Crystal & Symmetry & Case & Theory & Remark & Result & measured \\
\hline
GaZn$_{8}$Mg$_{3}$ & No. 8 & neutral Zn vacancy defect (site 2 of 4), 36-atom host supercell & LDA & - & density of states N(E) averaged over approximately E$_{F}$ ± 0.4 eV 0.290 states/eV per atom & - \\
Ge2AlTaO6 & R3 & sheet, 1 layer & rev-vdW-DF2 & - & ΔE$_{f}$ -2.3 eV/atom & - \\
PbGaIO$_{6}$(11-20) surface & No. 149 & slab thickness = 10.3 Å & HSE06 & - & ionization potential 8.1 eV & - \\
GaCrV$_{2}$O$_{6}$ & No. 146 & - & r2SCAN+rVV10 & - & largest local spin magnetic moment μ$_{spin}$ 2.428 μB & - \\
HgSnS$_{2}$(10-10) surface & No. 164 & slab thickness = 12.6 Å & HSEsol & doubtful: it includes the strain energy of another functional's geometry & surface energy 0.3 J/m² & - \\
Pb$_{3}$SeTe$_{2}$(010) surface & No. 15 & slab thickness = 13.4 Å & PBEsol & - & surface energy 0.3 J/m² & - \\
W$_{2}$FeLiO$_{8}$ & No. 15 & neutral O vacancy defect (site 3 of 4), 48-atom host supercell & PBE0-1/3 & not the ground state; doubtful & computed largest energy gap near the Fermi level 2.388 eV & - \\
CdVO3 & Pnma & (100) surface, 21.4 Å film & r2SCAN+D3(BJ) & - & ionization potential 4.0 eV & - \\
SnZnCu$_{2}$SSe$_{3}$ & No. 1 & Br replacing S, 1-in-4 replacement & r²SCAN & doubtful & substitution energy 0.7 eV & - \\
TiRhCu2 & I4/mmm & - & r²SCAN & - & cell parameter a 3.575 Å; lattice constant c 8.148 Å; mass per unit volume 8.859 g/cm^3; average nearest-neighbour interatomic distance 2.528 Å; shortest nearest-neighbor distance 2.528 Å & - \\
Na$_{3}$Ba$_{3}$As$_{2}$Bi(10-10) surface & No. 189 & slab thickness = 21.2 Å & HSE06 & - & average nearest-neighbour interatomic distance 3.175 Å; slab thickness d between the centres of the outermost atoms 20.40 Å; shortest nearest-neighbor distance 2.930 Å & - \\
Al$_{3}$Ru$_{2}$ & No. 139 & Ti replacing Al (next to 6 Al and 8 Ru), 1-in-15 replacement & rev-vdW-DF2 & doubtful: it includes the strain energy of another functional's geometry & substitution energy -0.4 eV & - \\
SnCdK$_{2}$S$_{4}$(001) surface & No. 121 & slab thickness = 6.7 Å & r2SCAN+D3(BJ) & - & electron affinity 5.7 eV & - \\
CuBSSe(010) surface & No. 9 & slab thickness = 3.6 Å & BEEF-vdW & - & ionization potential 5.8 eV & - \\
Ga$_{5}$Co$_{6}$Ge & No. 65 & neutral Co vacancy defect (next to 6 Co, 7 Ga and 1 Ge), vs. pure elements, 36 atoms/cell & PBEsol & - & defect formation energy 0.1 eV & - \\
silver antimony telluride(010) surface & No. 12 & slab thickness = 4.3 Å & r²SCAN & - & surface energy 0.2 J/m² & - \\
Cu$_{3}$Pt(100) surface & No. 139 & slab thickness = 9.3 Å & GAM & doubtful: it includes the strain energy of another functional's geometry & surface energy 1.5 J/m² & - \\
OsBaF$_{6}$ & No. 166 & - & HSE06 & - & atomic volume 15 Å^3/atom & - \\
NbZrCN & No. 99 & - & SevenNet-l3i5 (machine-learned potential) & - & ΔE$_{f}$ -1.0 eV/atom & - \\
Sc2PSb & C2/m & - & PBEsol & - & density of states N(E) averaged over approximately E$_{F}$ ± 0.4 eV 0.308 states/eV per atom; maximum zone-centre vibrational frequency of the computational cell 311.3 cm⁻¹ & - \\
TiZr$_{2}$HfN$_{4}$(010) surface & No. 12 & slab thickness = 6.3 Å & HSE06 & - & computed band gap 0.0 eV & - \\
RhInF$_{6}$ & No. 12 & 2D sheet, layer count 2 & HSE12 & - & computed minimum direct energy gap 4.777 eV & - \\
Ta$_{2}$Ti$_{2}$C$_{3}$(001) surface & No. 12 & slab thickness = 15.5 Å & PBEsol & - & surface energy 2.5 J/m² & - \\
Sn$_{2}$AuNi(100) surface & No. 59 & slab thickness = 3.8 Å & r²SCAN & - & work function φ 4.6 eV & - \\
Co4GaSe8 & F-43m & (001) surface, 5.0 Å film & PBEsol & - & density of states N(E) averaged over approximately E$_{F}$ ± 0.2 eV 0.823 states/eV per atom & - \\
MgYAu2 & P63/mmc & (10-10) surface, 4.0 Å film & r²SCAN & - & average nearest-neighbour interatomic distance 2.817 Å; slab thickness d between the centres of the outermost atoms 2.763 Å; shortest nearest-neighbor distance 2.814 Å & - \\
RuRbCl$_{6}$ & No. 166 & - & PBEsol & - & largest local spin magnetic moment μ$_{spin}$ 1.640 μB & - \\
CoPd3Si4 & Pm & Ga substituting for Si (site 4 of 4), 1 in 16 & r²SCAN & - & cell parameter a 5.516 Å; lattice constant b 3.317 Å; lattice constant c 6.094 Å; average distance from the impurity site to the 8 nearest atoms 2.576 Å; change in average atomic volume 0.316 % & - \\
NbZrHfN$_{2}$ & No. 160 & B replacing N (next to 3 Hf and 3 Zr), 25% B doping & r2SCAN+SOC & - & density of states N(E) averaged over approximately E$_{F}$ ± 0.4 eV 0.434 states/eV per atom & - \\
NaRuO2 & Pnnm & - & MACE-MPA-0 (machine-learned potential) & doubtful: it relaxed to a cell whose proportions differ from the given one's by over 8% & atomic volume 12 Å^3/atom & NaRuO2 (R-3m): volume 10.84 Å³/atom (diffraction) \\
In3Ga4Sb7 & P1 & - & rev-vdW-DF2 & - & computed HOMO-LUMO gap 0.048 eV & - \\
CuTlS & No. 129 & 2D sheet, layer count 1 & r2SCAN+SOC & - & computed minimum direct energy gap 1.016 eV & - \\